Within r2SCAN, trigonal Gd3MgPtAu (P3m1) is found to have a largest atomic moment of 7.21 μB, a magnetisation of 1.80 T, a size of the spin polarisation at Fermi level of 16 % and a lead of parallel spins over the best other order of 1 meV per magnetic atom. Within r2SCAN+U, monoclinic Mn2VSbO6 (P21/c) is found to have a largest atomic moment of 4.20 μB, a magnetisation of 0.00 T and a lead of parallel spins over the best other order of -22 meV per magnetic atom. tetragonal Sr2FeN2 (I4/mmm) was studied in PBE, where its largest atomic moment equals 1.62 μB, its magnetisation equals 0.24 T, its size of the spin polarisation at Fermi level equals 66 % and its lead of parallel spins over the best other order equals 19 meV per magnetic atom. orthorhombic LiOsO2F2 (P21212) was studied in r2SCAN, where its largest atomic moment equals 0.91 μB, its magnetisation equals 0.00 T and its lead of parallel spins over the best other order equals -146 meV per magnetic atom. cubic GdCu4Ag (F-43m) was studied in r2SCAN (remark: the magnetic order is undecided), where its largest atomic moment equals 7.08 μB, its magnetisation equals 0.00 T, its size of the spin polarisation at Fermi level equals 0.0 % and its lead of parallel spins over the best other order equals -2 meV per magnetic atom. monoclinic CsNaFe2O4 (P21) was studied in r2SCAN, where its largest atomic moment equals 3.49 μB, its magnetisation equals 0.00 T and its lead of parallel spins over the best other order equals -458 meV per magnetic atom. tetragonal USi2 (I41/amd) was studied in r2SCAN (remark: the magnetic order is undecided), where its largest atomic moment equals 2.15 μB, its magnetisation equals 0.00 T, its size of the spin polarisation at Fermi level equals 0.0 % and its lead of parallel spins over the best other order equals -2 meV per magnetic atom. In the lab, BiMnO3 (monoclinic distorted perovskite, C2/c) shows a saturation moment per atom of 0.784 μB (magnetization). In the lab, BiMnO3 (monoclinic perovskite, C2) shows an ordered moment of 3.2 μB (for Mn, 20 K, neutron powder diffraction). Within HSE06, rhombohedral BiMnO3 (R-3) is found to have a largest atomic moment of 4.19 μB, a magnetisation of 0.75 T and a lead of parallel spins over the best other order of 22 meV per magnetic atom.